Calculated properties

According to r²SCAN+rVV10, PbBr2 [C2/m, #12] has a theoretical least direct gap of 2.77 eV. When PbBr2 (Pnma) is measured, the band gap is 4.1 eV (8 K, two-photon excitation spectroscopy).
At the HSE06 hybrid DFT level, YSeBr [Pmmn, #59] shows a theoretical least direct gap of 3.25 eV.